First-principles data

At the r²SCAN level, Ta₄AlGa [I422] (remark: doubtful) shows a resistivity from phonons at 300 K (in the basal plane) of 67.57 μΩ cm, a resistivity from phonons at 300 K (along c) of 42.49 μΩ cm, an electron-phonon coupling constant λ of 0.698 and an electrons' mean free path at 300 K of 2.970 nm.
According to r²SCAN, LaLu₂Zn [P4mm] (on the lattice of LaSc2Zn) has a resistivity from phonons at 300 K (in the basal plane) of 66.36 μΩ cm, a resistivity from phonons at 300 K (along c) of 138.1 μΩ cm, an electron-phonon coupling constant λ of 0.734 and an electrons' mean free path at 300 K of 2.201 nm.
At the GGA-PBEsol level, Li2In [I4/mmm] (on the lattice of Mg2In) shows a resistivity from phonons at 300 K (in the basal plane) of 12.21 μΩ cm, a resistivity from phonons at 300 K (along c) of 27.74 μΩ cm, an electron-phonon coupling constant λ of 0.563 and an electrons' mean free path at 300 K of 8.897 nm.
According to GGA-PBEsol, YPdAl₅ [P4/mmm] (on the lattice of YNiAl5) has a resistivity from phonons at 300 K (in the basal plane) of 7.854 μΩ cm, a resistivity from phonons at 300 K (along c) of 17.32 μΩ cm, an electron-phonon coupling constant λ of 0.242 and an electrons' mean free path at 300 K of 17.03 nm.
At the GGA-PBEsol level, LaCuAl₃ [I4mm] shows a resistivity from phonons at 300 K (in the basal plane) of 11.67 μΩ cm, a resistivity from phonons at 300 K (along c) of 17.70 μΩ cm, an electron-phonon coupling constant λ of 0.205 and an electrons' mean free path at 300 K of 16.76 nm.
According to GGA-PBEsol, SrPtCu [P6̄m2] (on the lattice of SrPtZn) has a resistivity from phonons at 300 K (in the basal plane) of 5.999 μΩ cm, a resistivity from phonons at 300 K (along c) of 18.08 μΩ cm, an electron-phonon coupling constant λ of 0.136 and an electrons' mean free path at 300 K of 22.33 nm.
At the r²SCAN level, Ti₂VAlC₂ [P3m1] (on the lattice of Ti2NbAlC2) (remark: doubtful) shows a resistivity from phonons at 300 K (in the basal plane) of 31.19 μΩ cm, a resistivity from phonons at 300 K (along c) of 152.1 μΩ cm, an electron-phonon coupling constant λ of 0.178 and an electrons' mean free path at 300 K of 9.047 nm.
According to GGA-PBEsol, Ti2TaZrN4 [I4/mmm] (on the lattice of Ti2TaNbN4) has a resistivity from phonons at 300 K (in the basal plane) of 18.67 μΩ cm, a resistivity from phonons at 300 K (along c) of 17.67 μΩ cm, an electron-phonon coupling constant λ of 0.995 and an electrons' mean free path at 300 K of 3.142 nm.
According to r²SCAN, La₂Rh₃Au [R3̄m] (on the lattice of La2Rh3Ni) has a resistivity from phonons at 300 K (in the basal plane) of 36.86 μΩ cm, a resistivity from phonons at 300 K (along c) of 35.23 μΩ cm, an electron-phonon coupling constant λ of 0.480 and an electrons' mean free path at 300 K of 3.962 nm.
In experiments on Ti3C2Ge (P63/mmc), the resistivity is 28 μΩ cm (312 MAX phase, 300 K). According to GGA-PBEsol, Ti₃C₂Ge [P6₃/mmc] has a resistivity from phonons at 300 K (in the basal plane) of 13.87 μΩ cm, a resistivity from phonons at 300 K (along c) of 19.26 μΩ cm, an electron-phonon coupling constant λ of 0.245 and an electrons' mean free path at 300 K of 11.08 nm.
At the r²SCAN level, In2AlP2As [P-3m1] shows a resistivity from phonons at 300 K (in the basal plane) of 50.40 μΩ cm, a resistivity from phonons at 300 K (along c) of 57.66 μΩ cm, an electron-phonon coupling constant λ of 1.018 and an electrons' mean free path at 300 K of 3.062 nm.
In the lab, CoB (Pnma) shows a resistivity of 76 μΩ cm (298 K). According to GGA-PBEsol, CoB [P63/mmc] has a resistivity from phonons at 300 K (in the basal plane) of 8.152 μΩ cm, a resistivity from phonons at 300 K (along c) of 4.682 μΩ cm, an electron-phonon coupling constant λ of 0.119 and an electrons' mean free path at 300 K of 22.78 nm.
At the GGA-PBEsol level, Zr₆CSb [R3̄] (on the lattice of Ti6CSb) shows a resistivity from phonons at 300 K (in the basal plane) of 82.88 μΩ cm, a resistivity from phonons at 300 K (along c) of 66.49 μΩ cm, an electron-phonon coupling constant λ of 0.643 and an electrons' mean free path at 300 K of 2.256 nm.
At the r²SCAN level, Zr₂C [P4₂/mnm] shows a resistivity from phonons at 300 K (in the basal plane) of 29.87 μΩ cm, a resistivity from phonons at 300 K (along c) of 23.48 μΩ cm, an electron-phonon coupling constant λ of 0.368 and an electrons' mean free path at 300 K of 5.254 nm.
At the r²SCAN level, SrAg₅Zn [I4̄m2] shows a resistivity from phonons at 300 K (in the basal plane) of 13.13 μΩ cm, a resistivity from phonons at 300 K (along c) of 16.47 μΩ cm, an electron-phonon coupling constant λ of 0.358 and an electrons' mean free path at 300 K of 12.11 nm.
According to r²SCAN, Mg₄ZnCu₃ [P4/mmm] has a resistivity from phonons at 300 K (in the basal plane) of 5.408 μΩ cm, a resistivity from phonons at 300 K (along c) of 5.569 μΩ cm, an electron-phonon coupling constant λ of 0.318 and an electrons' mean free path at 300 K of 17.97 nm.
At the GGA-PBEsol level, LaZnAl [P4/nmm] shows a resistivity from phonons at 300 K (in the basal plane) of 49.16 μΩ cm, a resistivity from phonons at 300 K (along c) of 146.7 μΩ cm, an electron-phonon coupling constant λ of 0.802 and an electrons' mean free path at 300 K of 3.237 nm.
At the r²SCAN level, Ir₂PdGa₃ [P4/mmm] shows a resistivity from phonons at 300 K (in the basal plane) of 16.78 μΩ cm, a resistivity from phonons at 300 K (along c) of 13.86 μΩ cm, an electron-phonon coupling constant λ of 0.518 and an electrons' mean free path at 300 K of 10.43 nm.
According to r²SCAN, ScIr2In [P4/mmm] has a resistivity from phonons at 300 K (in the basal plane) of 12.20 μΩ cm, a resistivity from phonons at 300 K (along c) of 8.230 μΩ cm, an electron-phonon coupling constant λ of 0.105 and an electrons' mean free path at 300 K of 33.21 nm.
At the r²SCAN level, W₅Nb₃ [P4̄m2] (on the lattice of W5Mo3) shows a resistivity from phonons at 300 K (in the basal plane) of 41.92 μΩ cm, a resistivity from phonons at 300 K (along c) of 39.10 μΩ cm, an electron-phonon coupling constant λ of 0.700 and an electrons' mean free path at 300 K of 3.405 nm.
According to r²SCAN, HfTaAlC [P-6m2] (on the lattice of TiTaAlC) has a resistivity from phonons at 300 K (in the basal plane) of 19.72 μΩ cm, a resistivity from phonons at 300 K (along c) of 28.16 μΩ cm, an electron-phonon coupling constant λ of 0.303 and an electrons' mean free path at 300 K of 10.45 nm.
According to r²SCAN, LaPdAuAg [R3m] has a resistivity from phonons at 300 K (in the basal plane) of 18.65 μΩ cm, a resistivity from phonons at 300 K (along c) of 52.09 μΩ cm, an electron-phonon coupling constant λ of 0.347 and an electrons' mean free path at 300 K of 7.938 nm.
At the GGA-PBEsol level, Y4Sc [I4/m] (on the lattice of La4Sc) shows a resistivity from phonons at 300 K (in the basal plane) of 66.28 μΩ cm, a resistivity from phonons at 300 K (along c) of 48.56 μΩ cm, an electron-phonon coupling constant λ of 0.537 and an electrons' mean free path at 300 K of 2.322 nm.
According to GGA-PBEsol, WAg₂Cu [P4/mmm] (remark: doubtful) has a resistivity from phonons at 300 K (in the basal plane) of 13.35 μΩ cm, a resistivity from phonons at 300 K (along c) of 27.00 μΩ cm, an electron-phonon coupling constant λ of 0.490 and an electrons' mean free path at 300 K of 8.141 nm.
At the r²SCAN level, Cd₅Ag [P6̄m2] shows a resistivity from phonons at 300 K (in the basal plane) of 7.114 μΩ cm, a resistivity from phonons at 300 K (along c) of 6.746 μΩ cm, an electron-phonon coupling constant λ of 0.283 and an electrons' mean free path at 300 K of 21.84 nm.
At the r²SCAN level, BaAu₂Ga [R3̄m] (on the lattice of BaCu2Ga) shows a resistivity from phonons at 300 K (in the basal plane) of 11.81 μΩ cm, a resistivity from phonons at 300 K (along c) of 70.66 μΩ cm, an electron-phonon coupling constant λ of 0.516 and an electrons' mean free path at 300 K of 7.630 nm.
According to GGA-PBEsol, Zr₆AlC [R3̄] (remark: doubtful) has a resistivity from phonons at 300 K (in the basal plane) of 127.8 μΩ cm, a resistivity from phonons at 300 K (along c) of 120.0 μΩ cm, an electron-phonon coupling constant λ of 0.782 and an electrons' mean free path at 300 K of 1.496 nm.
Experiment gives NiB (Cmcm) a resistivity of 50 μΩ cm (295 K). At the GGA-PBEsol level, NiB [I4₁/amd] shows a resistivity from phonons at 300 K (in the basal plane) of 27.43 μΩ cm, a resistivity from phonons at 300 K (along c) of 41.97 μΩ cm, an electron-phonon coupling constant λ of 0.473 and an electrons' mean free path at 300 K of 3.874 nm.
At the r²SCAN level, Zn₂Al₇ [P3̄1m] (remark: doubtful) shows a resistivity from phonons at 300 K (in the basal plane) of 3.613 μΩ cm and an electron-phonon coupling constant λ of 0.446.
At the r²SCAN level, Sr₂PtRh₃ [R3̄m] shows a resistivity from phonons at 300 K (in the basal plane) of 31.07 μΩ cm, a resistivity from phonons at 300 K (along c) of 25.29 μΩ cm, an electron-phonon coupling constant λ of 0.506 and an electrons' mean free path at 300 K of 6.321 nm.
According to r²SCAN, BaPdP [P6₃/mmc] (on the lattice of BaCuP) has a resistivity from phonons at 300 K (in the basal plane) of 21.36 μΩ cm, an electron-phonon coupling constant λ of 0.477 and an electrons' mean free path at 300 K of 5.564 nm.
At the r²SCAN level, SrPdGa₃ [I4mm] (on the lattice of SrPdAl3) shows a resistivity from phonons at 300 K (in the basal plane) of 16.38 μΩ cm, a resistivity from phonons at 300 K (along c) of 20.50 μΩ cm, an electron-phonon coupling constant λ of 0.509 and an electrons' mean free path at 300 K of 7.568 nm.